When Cs3RbOI2 (Immm) ((001)-plane biaxial strain: +1%) is calculated with PBE0, the calculated Eg is 2.71 eV.
We ran DFT-HSE06 on Mg2GeO4 (I-42d) ((001)-plane biaxial strain: -3%) and found that its calculated Eg is 5.19 eV. When Mg2GeO4 (spinel, Fd-3m) is measured, the optical gap is 5.1 eV (film, spectroscopic ellipsometry).
We ran r2SCAN+rVV10 on Ir8Ni (I4/mmm) (+0.75% uniaxial strain parallel to [100]) and found that its calculated Eg is 0.00 eV.
When CdSnAs2 (Cm) is calculated with PBEsol+D3, the calculated Eg is 0.00 eV. In experiments on CdSnAs2 (I-42d), the band gap is 0.26 eV.
When Mg2Ag3PdAl4 (P1) (+2.4% uniaxial strain along [100]) is calculated with SCAN, the calculated Eg is 0.00 eV.
We ran HSE06+D3(BJ) on C26H17F2NO4 (P-1) and found that its calculated Eg is 3.78 eV.
We ran DFT-PBEsol on Rh3Co4Ni (Pm) ([100]–[010] shear strain: +6.75%) and found that its calculated Eg is 0.00 eV.
When Ta3Ru3Ga2 (R3m) is calculated with DFT-HSE06, the calculated Eg is 0.00 eV.
When KLaTi2O6 (Amm2) (started as Amm2) is calculated with PBEsol+U, the calculated Eg is 2.24 eV.
We ran v2-sregTM on Ni2SSe2 (R-3m) (at 6 GPa) and found that its calculated Eg is 0.00 eV.
When BaAg2PbSSe3 (Cm) is calculated with DFT-HSE06, the calculated Eg is 0.00 eV.
We ran LAK on Hf3C2 (P4/mbm) and found that its calculated Eg is 0.00 eV.